Computed values

1. Mn1 O13 Te6 [No. 148]: r2SCAN+U largest site-resolved magnetic moment 4.22 μ_B, magnetisation μ0M 0.00 T, ferromagnetic stabilization energy relative to the lowest competing magnetic order -4 meV per magnetic atom
2. Mg7NiO8 [P4/mmm]: r2SCAN+U largest site-resolved magnetic moment 1.66 μ_B, magnetisation μ0M 0.00 T, ferromagnetic stabilization energy relative to the lowest competing magnetic order -93 meV per magnetic atom
3. O12 Os2 Sr3 Tc2 [No. 155]: r2SCAN+rVV10 largest site-resolved magnetic moment 1.42 μ_B, magnetisation μ0M 0.00 T
4. Ba1 Co1 La1 O6 Pt1 [No. 148]: r2SCAN+U largest site-resolved magnetic moment 2.43 μ_B, magnetisation μ0M 0.09 T, spin polarization ratio at the Fermi energy (absolute value) 98 %, ferromagnetic stabilization energy relative to the lowest competing magnetic order 8 meV per magnetic atom
5. Mn2 N2 Rb1 [No. 139]: DFT (r2SCAN) largest site-resolved magnetic moment 3.07 μ_B, magnetisation μ0M 0.00 T, spin polarization ratio at the Fermi energy (absolute value) 0.0 %, ferromagnetic stabilization energy relative to the lowest competing magnetic order -301 meV per magnetic atom
6. Mn1 Na1 Te2 [No. 7]: r2SCAN+rVV10 largest site-resolved magnetic moment 4.20 μ_B, magnetisation μ0M 0.00 T, spin polarization ratio at the Fermi energy (absolute value) 0.0 %
7. PrNi5 [P6/mmm]: DFT (r2SCAN) (remark: 4f moments left out) largest site-resolved magnetic moment 0.50 μ_B, magnetisation μ0M 0.26 T, spin polarization ratio at the Fermi energy (absolute value) 52 %, ferromagnetic stabilization energy relative to the lowest competing magnetic order 25 meV per magnetic atom
8. Na3CoF6 [P21/c]: r2SCAN+U (remark: the magnetic order is undecided) largest site-resolved magnetic moment 3.16 μ_B, magnetisation μ0M 0.00 T, ferromagnetic stabilization energy relative to the lowest competing magnetic order 0.0 meV per magnetic atom
9. Fe3NiBeSi3 [R3]: DFT (r2SCAN) largest site-resolved magnetic moment 1.55 μ_B, magnetisation μ0M 0.57 T, spin polarization ratio at the Fermi energy (absolute value) 67 %, ferromagnetic stabilization energy relative to the lowest competing magnetic order 29 meV per magnetic atom
10. F10 Ni3 [No. 2]: r2SCAN+U largest site-resolved magnetic moment 1.22 μ_B, magnetisation μ0M 0.16 T, spin polarization ratio at the Fermi energy (absolute value) 100 %, ferromagnetic stabilization energy relative to the lowest competing magnetic order 78 meV per magnetic atom
11. Cr1 Mg2 O8 P2 [No. 2]: r2SCAN+U (remark: the magnetic order is undecided) largest site-resolved magnetic moment 3.08 μ_B, magnetisation μ0M 0.32 T, ferromagnetic stabilization energy relative to the lowest competing magnetic order 0.0 meV per magnetic atom
12. Cl6 Cr1 Cs2 Mg1 [No. 12]: r2SCAN+U+rVV10 largest site-resolved magnetic moment 3.45 μ_B, magnetisation μ0M 0.00 T, ferromagnetic stabilization energy relative to the lowest competing magnetic order -1 meV per magnetic atom
13. F8 Mn1 Sb1 [No. 15]: r2SCAN+U+rVV10 largest site-resolved magnetic moment 3.17 μ_B, ferromagnetic stabilization energy relative to the lowest competing magnetic order -1 meV per magnetic atom
14. Li2 Ni3 O8 Rh1 [No. 12]: r2SCAN+U largest site-resolved magnetic moment 1.09 μ_B, magnetisation μ0M 0.09 T, spin polarization ratio at the Fermi energy (absolute value) 100 %
15. Ni2 O3 Pd1 [No. 164]: r2SCAN+U+rVV10 largest site-resolved magnetic moment 1.62 μ_B, magnetisation μ0M 0.00 T
16. Ba1 Bi1 Sm1 [No. 139]: DFT (r2SCAN) (remark: 4f moments left out) largest site-resolved magnetic moment 0.38 μ_B, magnetisation μ0M 0.08 T, spin polarization ratio at the Fermi energy (absolute value) 55 %, ferromagnetic stabilization energy relative to the lowest competing magnetic order 4 meV per magnetic atom
17. Co1 S1 [No. 186]: DFT (r2SCAN) largest site-resolved magnetic moment 2.18 μ_B, magnetisation μ0M 0.00 T, ferromagnetic stabilization energy relative to the lowest competing magnetic order -196 meV per magnetic atom
18. Fe2 Mn1 Ni3 O8 [No. 160]: DFT (r2SCAN) largest site-resolved magnetic moment 3.77 μ_B, magnetisation μ0M 0.25 T, spin polarization ratio at the Fermi energy (absolute value) 100 %, ferromagnetic stabilization energy relative to the lowest competing magnetic order -154 meV per magnetic atom
19. Ag2 Ba2 Mn1 O2 Se2 [No. 139]: DFT (r2SCAN) largest site-resolved magnetic moment 4.05 μ_B, magnetisation μ0M 0.00 T, ferromagnetic stabilization energy relative to the lowest competing magnetic order -17 meV per magnetic atom
20. F6 Mg1 Ni2 [No. 136]: r2SCAN+rVV10 largest site-resolved magnetic moment 1.71 μ_B, magnetisation μ0M 0.00 T, ferromagnetic stabilization energy relative to the lowest competing magnetic order -14 meV per magnetic atom
21. Bi1 Fe1 O3 [No. 198]: PBE+U largest site-resolved magnetic moment 3.83 μ_B, magnetisation μ0M 0.00 T, ferromagnetic stabilization energy relative to the lowest competing magnetic order -158 meV per magnetic atom; vs measured: Bi1 Fe1 O3 (R3c): saturation magnetisation = 0.0013 T (298 K, approximate, epitaxial film of an antiferromagnet); Bi1 Fe1 O3 (rhombohedrally distorted perovskite, R3c): ordered moment = 4.11 μB (single crystal, for Fe)
22. Ga3 Mn2 [No. 139]: DFT (r2SCAN) largest site-resolved magnetic moment 3.29 μ_B, magnetisation μ0M 0.00 T, spin polarization ratio at the Fermi energy (absolute value) 0.0 %, ferromagnetic stabilization energy relative to the lowest competing magnetic order -35.4 meV per magnetic atom
23. B2 Ca1 Co2 Ru1 [No. 65]: DFT (r2SCAN) largest site-resolved magnetic moment 0.71 μ_B, magnetisation μ0M 0.00 T, spin polarization ratio at the Fermi energy (absolute value) 0.0 %, ferromagnetic stabilization energy relative to the lowest competing magnetic order -12 meV per magnetic atom
24. Au1 Fe1 Pd2 [No. 123]: DFT (r2SCAN) largest site-resolved magnetic moment 3.58 μ_B, magnetisation μ0M 0.00 T, spin polarization ratio at the Fermi energy (absolute value) 0.0 %, ferromagnetic stabilization energy relative to the lowest competing magnetic order -73 meV per magnetic atom